We ran r2SCAN on a learned potential's paths on silicon vacancy hopping in C40 TaSi₂ (path: the easiest) and found that its diffusion energy barrier is 0.50 eV.
When europium on the sodium site (Eu_Na) in Na₂PbI₄ [Cmmm, orthorhombic] is calculated with r2SCAN+rVV10 with HSE06 band edges, the number of unpaired electrons per defect of charge +1 is 7, the number of unpaired electrons per defect of charge -1 is 7 and the number of unpaired electrons per defect of charge -2 is 8.
We ran r2SCAN with HSE06 band edges on interstitial oxygen (Oᵢ) in Ag₂Ta₄O₁₁ [R3̄c, rhombohedral] (in equilibrium with the phases into which the crystal would decompose) (remark: further charges may be stable) and found that its formation energy with the Fermi level at midgap is 0.95 eV.
When Ta₂Te₃ [C2/m, monoclinic] is calculated with r2SCAN+rVV10, the E_exf is 21.5 meV/Å², the exfoliation energy is 78 meV per atom, the density of states D(E_F) of the free-standing layer is 0.42 per eV per atom, the monolayer WF is 4.79 eV and the layer thickness d (between outermost atomic centres) is 4.89 Å.
We ran r2SCAN on a learned potential's paths on silver vacancy hopping in wurtz-stannite Ag₂CdGeS₄ (ion charge: 1, path: the easiest) and found that its diffusion energy barrier is 0.54 eV.
We ran r²SCAN on beryllium hopping between interstitial positions in CdTe (q = +2) and found that its 3D migration barrier is 0.75 eV.
We ran r2SCAN+rVV10 with HSE06 band edges on chlorine on the sulfur site (Cl_S) in KTbS₂ [R3̄m, rhombohedral] (remark: 4f levels left out) and found that its (+/0) defect level above the top of the valence band is 3.13 eV and its (+/0) defect level below the bottom of the conduction band is 0.06 eV.
As measured, Cu3V2O8 (P-1) has a band gap of 2.18 eV (powder, diffuse reflectance). When Cu3V2O8 [P21/c] is calculated with r²SCAN, the computed band gap is 1.16 eV.